CaCrCsF₆ (Imma, #74) was studied in r2SCAN+U, where its magnetization M equals 0.00 μ_B/atom.
As₇Co₁₂Y₂ (P6̄, #174) was studied in DFT (r2SCAN), where its magnetization M equals 0.46 μ_B/atom. In the lab, As7Co12Y2 (P63/m) shows a saturation moment per atom of 0.18 μB (powder, 1.8 K, SQUID magnetometry at 7 T).
Zr3Fe3GaGe2 (P-62m) was studied in DFT (r2SCAN), where its magnetization M equals 0.00 μ_B/atom.
Within r2SCAN+rVV10, CuPu₂RbSe₄ (Cmcm, #63) is found to have a magnetization M of 0.00 μ_B/atom.